crystal, symmetry, system, experiment, theory, remark, result
V2GeN, P63/mmc, -, -, rev-vdW-DF2, -, atomic volume 11.6 Å3/atom
In4TeSe2S, Pm, -, -, MACE-MPA-0+D3(BJ) (machine-learned potential), -, lowest optical phonon frequency at Γ (imaginary shown as negative) 39.64 cm-1
HfMnCoGe, F-43m, -, -, DFT-PBEsol, -, E_f -0.39 eV per atom
Na2BaP2, I4/mmm, -, -, PET-OMAD-S (machine-learned potential), without LO-TO splitting, highest optical phonon frequency at Γ 407 cm-1
MgCd3TeS3, Cm, -, -, hybrid DFT (HSE06), -, calculated bandgap energy 2.23 eV
BaCa2Bi2, P-3m1, -, -, PET-MAD-S 1.6+D3(BJ) (machine-learned potential), -, E_f -1.15 eV per atom
L12 FePd3, -, (110) in-plane biaxial strain of +1.5%, -, DFT-PBEsol, without LO-TO splitting, highest optical phonon frequency at Γ 228 cm-1
GeS2, P41212, -, GeS2 (I-42d): volume = 22.88 Å³/atom (diffraction), r²SCAN+rVV10, -, atomic volume 23.1 Å3/atom
MgHgZn2Te4, P3m1, (0001) in-plane biaxial strain of -2%, -, PBE0, -, lowest optical phonon frequency at Γ (imaginary shown as negative) 25.52 cm-1
Rb2Au2SeS3, Amm2, -, -, WC, -, enthalpy of mixing ΔH_mix from the P4/mbm end members RbAuS2 and RbAuSe2 2.893 meV atom⁻¹
ordered In0.25Al0.75N, P3m1, at a pressure of 16 GPa, -, HSE03, -, calculated bandgap energy 2.52 eV
Al7PSb6, I-4m2, -, -, DFT (r2SCAN), -, hole effective mass (harmonic mean over directions) 0.224 m_0
MoZn2Ga, P4/mmm, -, -, HSE12s+SOC, -, calculated bandgap energy 0.00 eV
C2HgN2S2, P21/c, -, -, HSE06+D3, -, calculated min. direct gap 3.773 eV
MgPtPd2, P4/mmm, "+2% (001) biaxial strain, out-of-plane dimension fixed", -, hybrid DFT (HSE06), without LO-TO splitting, highest optical phonon frequency at Γ 237 cm-1
CaLaPdZn2, Imm2, (100) in-plane biaxial strain of -1.2%, -, SevenNet-l3i5 (machine-learned potential), -, strain energy 1.627 meV atom⁻¹; average of the two in-plane principal stresses (tension taken as positive) -0.990 GPa